DFT results

formula; symmetry; functional; remark; theoretical direct gap E_g,dir [eV]; observed
ordered W0.5Mo0.5SSe; P3m1; GFN1-xTB (tight binding); doubtful: it relaxed to a cell whose proportions differ from the given one's by over 8%; 1.277; W0.5Mo0.5SSe (alloy, P63/mmc): optical gap 1.74 eV (nanostructure, UV-Vis absorbance)